Calculated properties

PbSnS2 in Amm2, 2D form, number of layers: 5
functional: r²SCAN+rVV10
remark: doubtful
E_vac − EF: 2.56 eV
observed: Sn0.5Pb0.5S (alloy, orthorhombic layered (SnS type), Pnma): work function 4.2 eV (film, (100) face, UPS)

As2S2Se in I4_1md
functional: PBEsol+D3
remark: doubtful: it relaxed to a cell whose proportions differ from the given one's by over 8%
volume: 24.5 Å³/atom

In2GaAlO6 in Cm
functional: GGA-PBEsol
ρ: 5.789 g cm⁻³
average distance from each atom to its closest neighbor: 1.873 Å
lattice constant a: 12.93 Å
lattice parameter b: 3.202 Å
c-axis length: 5.972 Å
β angle of the conventional unit cell: 101.4 degrees

TiTaSi4 in Amm2
functional: r²SCAN
lattice constant a: 3.578 Å
lattice parameter b: 3.534 Å
c-axis length: 13.71 Å
ρ: 6.536 g cm⁻³
average distance from each atom to its closest neighbor: 2.503 Å
minimum atomic pair distance r_min: 2.395 Å

CZTSe in I-42m, vanadium atom occupying a Sn lattice site, 1 of 4 replaced
functional: PET-OMat-S (machine-learned potential)
substitutional energy: -0.12 eV

Sc2PdPtSb2 in P-4m2
functional: GGA-PBEsol
ρ: 8.424 g cm⁻³
average distance from each atom to its closest neighbor: 2.722 Å
average distance between Pd and its 8 nearest neighbours: 2.727 Å
average distance between Pt and its 8 nearest neighbours: 2.731 Å

iron in Fm-3m, (111)-oriented surface, 7.9 Å thick film
functional: GGA-PBEsol
remark: doubtful
E_vac − EF: 5.25 eV
observed: Fe (Im-3m): work function 4.81 eV ((111) face)

In6TeSSe4 in Cm, sheet, 1 layer
functional: PBE+D3(BJ)
cleaving energy: 0.30 J m-2

ordered Zn0.5Cd0.5Te in Pmc2_1
functional: r²SCAN
remark: doubtful: it includes the strain energy of another functional's geometry
energy relative to the composition-weighted average of CdTe and ZnTe in their P63mc forms: 8.338 meV atom⁻¹

zirconia in P4_2/nmc, Ta atom occupying a Zr lattice site, 1 of 8 replaced
functional: r²SCAN
substitutional energy: 3.48 eV

LaNiSi in I41md, (110) surface, 5.8 Å film
functional: LDA
DOS within ~0.2 eV of EF: 0.800 states/eV per atom

SnGeSiN4 in P21/m, neutral Ge-on-Sn antisite, 28-atom cell, from the pure elements
functional: revPBE+D3(BJ)
remark: doubtful: it includes the strain energy of another functional's geometry
formation enthalpy: -0.59 eV